With hybrid DFT (HSE06), we obtain for CrRuBr6 [C2/m] a highest spin moment of any atom of 3.342 Bohr magnetons.

With DFT (r2SCAN), we obtain for rhombohedral RuAgF6 [#148] (+2.4% strain along the [0001] axis, no transverse cell relaxation) a highest spin moment of any atom of 2.113 Bohr magnetons.

With PBEsol+U+SOC, we obtain for KCrS2O8 [P-3] a highest spin moment of any atom of 2.930 Bohr magnetons and a maximum absolute local orbital moment of 0.038 Bohr magnetons.

Calculations on orthorhombic PrBr3 [#63] with r²SCAN+D3(BJ) yield a highest spin moment of any atom of 1.874 Bohr magnetons.

In experiments on unstrained ErTiSi (P4/nmm), the ordered moment is 8.4 μB (for Er, 2 K, neutron powder diffraction). With DFT (PBEsol), we obtain for tetragonal ErTiSi [#129] (+2.4% (110) biaxial strain, out-of-plane dimension fixed) a highest spin moment of any atom of 2.566 Bohr magnetons and an average in-plane stress (tensile positive) of 3.705 GPa.

Calculations on cubic Mo4GaTe4Se4 [#216] (biaxially strained by +0.75% in the (001) plane) with hybrid DFT (HSE06) yield a highest spin moment of any atom of 0.245 Bohr magnetons.

Calculations on rhombohedral KUF6 [#148] with LDA+U yield a highest spin moment of any atom of 0.842 Bohr magnetons.

With r²SCANh, we obtain for tetragonal Ta2VO6 [#136] (biaxially strained by +3% in the (001) plane) (remark: not the ground state) a highest spin moment of any atom of 2.519 Bohr magnetons and a median ħω of optical transitions of 6.623 eV.

With EV93, we obtain for cubic FeZn6 [#225] (remark: doubtful) a highest spin moment of any atom of 1.550 Bohr magnetons.

With DFT (r2SCAN), we obtain for rhombohedral MnCr2SiSe6 [#146] (biaxially strained by +2% in the (0001) plane) a highest spin moment of any atom of 4.431 Bohr magnetons, an elastic strain energy of 7.171 meV atom⁻¹ and an average in-plane stress (tensile positive) of 2.723 GPa.

With DFT (r2SCAN), we obtain for monoclinic Mn3FeGe2F12 [#5] (constrained to the Mn3FeSn2F12 lattice) a highest spin moment of any atom of 4.333 Bohr magnetons.

Calculations on rhombohedral Sb4MnSe8 [#166] with hybrid DFT (HSE06) (remark: doubtful: the run may have ended in a false, metastable or unconverged electronic or spin state) yield a highest spin moment of any atom of 4.306 Bohr magnetons.